ordered Al0.5Ga0.5P (space group #115), 1/1 superlattice | revPBE | effective mass of electrons 0.19 m0
ZrWGe2Si2 (space group Amm2) | PBE+SOC | calculated energy band gap 0.00 eV
tungsten(IV) selenide (WSe2), 2D sheet, parallel-stacked bilayer, Se on top of Se | DFT (LDA) | ionization energy 5.35 eV
lead(II) selenide (PbSe), 2D sheet, two monolayers stacked with a 180° twist, lead above lead | rev-vdW-DF2 | cell length a 4.066 angstrom | mean nearest-neighbour distance 2.824 angstrom | vertical distance between the top and bottom atoms 5.990 angstrom | center-to-center interlayer distance 4.420 angstrom
MgCdSi2As4 (space group I-4) | MACE-MPA-0 (machine-learned potential) | formation enthalpy -0.22 eV/atom
Co8 Pd1 Ru1 (space group #13), 2/2 superlattice | DFT (r2SCAN) | magnetization M 1.64 μ_B/atom
Hf1 Pd1 Ti1 Zn1 (space group #99), 1/1 superlattice | DFT (r2SCAN) (remark: doubtful: it includes the strain energy of another functional's geometry) | formation enthalpy -0.38 eV/atom
Cr1 S4 V1 (space group #82), 1/1 superlattice | DFT-PBE | formation enthalpy -0.50 eV/atom
ordered MnCoSb0.5As0.5 (space group #115), 2/2 superlattice | PET-OMat-S (machine-learned potential) | mean atomic volume 15.2 Å3/atom
Ag1 Li2 Sb1 (space group #216) | DFT-PBEsol | mean atomic volume 17.5 Å3/atom; vs experimental value: volume 17.83 Å³/atom (diffraction)
ordered HfSTe0.5Se0.5 (space group #8), 1/1 superlattice | r2SCAN+D3(BJ) | mean bond length at the Se site for 3-fold coordination 2.649 angstrom | mean bond length at the Te site for 3-fold coordination 2.870 angstrom
ordered Sn0.25Ge0.75Se (space group #8) | DFT-PBEsol | mean atomic volume 23.0 Å3/atom
ordered Mo0.5W0.5N (space group #156), 4/4 superlattice | BLYP | calculated energy band gap 0.00 eV
Ir1 Mo2 Nb2 Pt1 W2 (space group #1), 2/2 superlattice | DFT (r2SCAN) | mean atomic volume 16.0 Å3/atom
Al1 Cu2 Ir1 Mo2 Ni2 (space group #47), 1/1 superlattice | DFT-PBEsol | mean atomic volume 12.8 Å3/atom
ordered CoCuAl0.5In0.5 (space group #156), 2/2 superlattice | DFT-PBE | electronic density of states near the Fermi level (within about 0.4 eV) 0.895 states/eV per atom | electron spin polarization in an energy window around E_F -53.14 % | maximum spin magnetic moment on a single atom 1.473 μ_B